C12H4F4I2N2 (P-1): calculated and measured properties

### Volume
| source | value | notes |
|---|---|---|
| r2SCAN+rVV10 | 13.65 Å³/atom | calculated |
| experiment | 14.49 Å³/atom | 150 K, diffraction |